Calculated properties

HSE06@PBE run on gamma-lithium metaaluminate, (001) surface plane, 4.7 Å film finished: E_vac − E_VBM = 7.37 eV
PBEsol run on Pt1 Te1 (R-3m) finished: atomic volume = 22.5 Å³/atom; vs measured: volume = 22.65 Å³/atom (diffraction)
r2SCAN run on BaSnS2 (P21/c), (010) surface, 18.7 Å film finished: ⟨d_NN⟩ = 2.698 Å, height difference between the highest and lowest nuclei in the film = 15.38 Å, shortest interatomic distance = 2.514 Å
PBEsol run on silver tetrathioarsenate (Pmn21) finished: computed VBM–CBM gap = 0.27 eV